DFT (r2SCAN) run on Pt3C (space group Pnma) finished: E_f = 0.33 eV/atom
DFT (r2SCAN) run on Ta3Fe3BiSb2 (space group P3m1) finished: E_f = -0.04 eV/atom
r2SCAN+rVV10 run on YZn3GaBi4 (space group Pm) finished: E_f = -0.21 eV/atom
DFT (r2SCAN) run on MgPdC (space group P-3) finished: E_f = -0.42 eV/atom
DFT (r2SCAN) run on SnGeSi2 (space group I-42d) finished: E_f = 0.10 eV/atom
DFT (r2SCAN) run on BaMnSbSe4 (space group P-1) finished: E_f = -0.99 eV/atom
DFT (PBEsol) run on TiNb2Fe4Al (space group P4/mmm) finished: E_f = -0.31 eV/atom
DFT (r2SCAN) run on HfWO4 (space group P21/c) finished: E_f = -2.84 eV/atom
DFT (r2SCAN) run on AgZrNSe (space group Pmmn) finished: E_f = -1.18 eV/atom
DFT (r2SCAN) run on ErFe3N4 (space group P4/mmm) finished: E_f = -0.46 eV/atom
DFT (r2SCAN) run on TaMoCo4ZnGa (space group P4/mmm) finished: E_f = -0.17 eV/atom
DFT (r2SCAN) run on Cu3Si3B2 (space group P-1) finished: E_f = 0.07 eV/atom
DFT (r2SCAN) run on Sc6InGaB2 (space group Fm-3m) finished: E_f = -0.45 eV/atom
DFT (r2SCAN) run on ZrTi2Cu (space group Cmcm) finished: E_f = -0.01 eV/atom
r2SCAN+rVV10 run on YCr2As3 (space group P63/mcm) finished: E_f = -0.71 eV/atom
DFT (PBEsol) run on Ni2Pd2H (space group P4/mmm) finished: E_f = 0.01 eV/atom
DFT (r2SCAN) run on Cr2GaGe (space group P4/nmm) finished: E_f = 0.00 eV/atom
DFT (r2SCAN) run on Ba2MoSnAs4 (space group Pnma) finished: E_f = -0.72 eV/atom
DFT (r2SCAN) run on YMn2Cm2O4NCl2 (space group P-4m2) finished: E_f = -2.53 eV/atom
r2SCAN+rVV10 run on Ag2InSbO6 (space group Pc) finished: E_f = -1.11 eV/atom
DFT (r2SCAN) run on MnFe2O4 (space group R-3) finished: E_f = -1.74 eV/atom; vs measured: MnFe2O4 (Fd-3m): formation enthalpy -1230 kJ/mol (298 K, thermochemical tables)
r2SCAN+rVV10 run on Ga3S7 (space group P-1) finished: E_f = -0.59 eV/atom
DFT (r2SCAN) run on MnPt2B (space group R3m) finished: E_f = -0.34 eV/atom
DFT (r2SCAN) run on Sc3N (space group C2/m) finished: E_f = -1.02 eV/atom
DFT (r2SCAN) run on Sc21Ge13Si (space group Cmme), spin polarization neglected finished: E_f = -0.90 eV/atom
DFT (r2SCAN) run on Sr2RuH6 (space group Fm-3m) finished: E_f = -0.70 eV/atom
r2SCAN+rVV10 run on Cr2SnTe5 (space group P21/m) finished: E_f = -0.29 eV/atom
r2SCAN+rVV10 run on GeSeS3 (space group P1) finished: E_f = -0.22 eV/atom
DFT (r2SCAN) run on Ba2LaTaO6 (space group C2/m) finished: E_f = -3.38 eV/atom
r2SCAN+rVV10 run on Cu2S (space group P6122), spin polarization neglected finished: E_f = -0.15 eV/atom; vs measured: Cu2S (phase not stated): formation enthalpy -79.5 kJ/mol
DFT (r2SCAN) run on Ba3HfSe5 (space group P4/ncc) finished: E_f = -2.08 eV/atom
DFT (r2SCAN) run on Rb2NiSe3 (space group P21/m) finished: E_f = -0.89 eV/atom